Computed values

r²SCAN predicts that CaCd4Mn2O8 in Immm, #71 has a site magnetic moment (max.) of 4.29 Bohr magnetons, a μ_0M of 0.00 T and an energy gain of the FM state over the most stable alternative spin configuration of -1.6 meV per magnetic atom. r²SCAN predicts that Eu3Ga2P4 in C2/c, #15 has a site magnetic moment (max.) of 6.82 Bohr magnetons, a μ_0M of 1.16 T, an absolute spin polarisation at the Fermi level of 100 % and an energy gain of the FM state over the most stable alternative spin configuration of 10 meV per magnetic atom. When it is measured, the ordered moment is 6.6 μB (single crystal, for Eu, saturation magnetization below 15 K). r2SCAN+U gives rutile-type VF2 a site magnetic moment (max.) of 2.28 Bohr magnetons, a μ_0M of 0.00 T and an energy gain of the FM state over the most stable alternative spin configuration of -4.2 meV per magnetic atom. r²SCAN gives MnO in I-4m2 a site magnetic moment (max.) of 3.86 Bohr magnetons, a μ_0M of 0.00 T and an energy gain of the FM state over the most stable alternative spin configuration of -277 meV per magnetic atom. In the lab, MnO (rock-salt, Fm-3m) shows an ordered moment of 4.7 μB (for Mn). r²SCAN predicts that NaCrTe in P4/nmm, #129 has a site magnetic moment (max.) of 3.94 Bohr magnetons, a μ_0M of 0.00 T and an energy gain of the FM state over the most stable alternative spin configuration of -394 meV per magnetic atom. r²SCAN predicts that Ba2Mn3CdAs4 in C222 has a site magnetic moment (max.) of 4.12 Bohr magnetons, a μ_0M of 0.24 T and an energy gain of the FM state over the most stable alternative spin configuration of -323 meV per magnetic atom. r²SCAN gives LiVN in P4/nmm, #129 a site magnetic moment (max.) of 0.63 Bohr magnetons, a μ_0M of 0.00 T, an absolute spin polarisation at the Fermi level of 0.0 % and an energy gain of the FM state over the most stable alternative spin configuration of -24 meV per magnetic atom. r2SCAN+U predicts that MnThI6 in R3, #146 (remark: the magnetic order is undecided) has a site magnetic moment (max.) of 4.65 Bohr magnetons, a μ_0M of 0.00 T and an energy gain of the FM state over the most stable alternative spin configuration of 0.0 meV per magnetic atom. r2SCAN+U gives LiMn2F5 in Cmcm, #63 a site magnetic moment (max.) of 4.20 Bohr magnetons, a μ_0M of 0.00 T and an energy gain of the FM state over the most stable alternative spin configuration of -9 meV per magnetic atom. r²SCAN predicts that MgMn5As4 in Ima2, #46 has a site magnetic moment (max.) of 4.07 Bohr magnetons, a μ_0M of 0.00 T and an energy gain of the FM state over the most stable alternative spin configuration of -443 meV per magnetic atom. r²SCAN predicts that GdAuAl3 in P4/nmm (remark: the magnetic order is undecided) has a site magnetic moment (max.) of 7.13 Bohr magnetons, a μ_0M of 0.85 T, an absolute spin polarisation at the Fermi level of 11 % and an energy gain of the FM state over the most stable alternative spin configuration of 1 meV per magnetic atom. r²SCAN gives Ca2TiF6 in Immm, #71 a site magnetic moment (max.) of 1.48 Bohr magnetons, a μ_0M of 0.20 T and an energy gain of the FM state over the most stable alternative spin configuration of 0.0 meV per magnetic atom. r²SCAN predicts that HfFe2Be3 in P6/mmm, #191 has a site magnetic moment (max.) of 2.22 Bohr magnetons, a μ_0M of 0.00 T, an absolute spin polarisation at the Fermi level of 0.0 % and an energy gain of the FM state over the most stable alternative spin configuration of -30 meV per magnetic atom. r²SCAN predicts that Y3Mg2TiS8 in R-3m, #166 (remark: the magnetic order is undecided) has a site magnetic moment (max.) of 0.81 Bohr magnetons, a μ_0M of 0.04 T and an energy gain of the FM state over the most stable alternative spin configuration of 0.0 meV per magnetic atom. GGA-PBE gives Eu5Au11In4 in I4/m, #87 a site magnetic moment (max.) of 6.71 Bohr magnetons, a μ_0M of 0.00 T, an absolute spin polarisation at the Fermi level of 0.0 % and an energy gain of the FM state over the most stable alternative spin configuration of -4.8 meV per magnetic atom. GGA-PBE predicts that MgNiMnF6 in Cm, #8 has a site magnetic moment (max.) of 4.15 Bohr magnetons, a μ_0M of 0.53 T and an energy gain of the FM state over the most stable alternative spin configuration of -44 meV per magnetic atom.